When Ga₂In₂Ba [I4/mmm] (pressure: 2 GPa) is calculated with LDA, the mean atomic volume is 23.4 Å³/atom.
When Au₄Zr [I4/m] is calculated with PBEsol, the mean atomic volume is 17.5 Å³/atom.
When KAgMgS2 [P2/c] is calculated with LDA (remark: doubtful: it relaxed to a cell whose proportions differ from the given one's by over 8%), the mean atomic volume is 23.5 Å³/atom.
Experiment gives AuSn (P63/mmc) a volume of 22.35 Å³/atom (diffraction). When AuSn [R-3m] is calculated with r2SCAN, the mean atomic volume is 23.0 Å³/atom.